DFT results

1. ordered GaP0.25As0.75 (Pc): GGA-PBE computed bandgap energy 0.43 eV; vs measured: GaP0.25As0.75 (alloy, F-43m): band gap 1.72 eV (film, photoluminescence)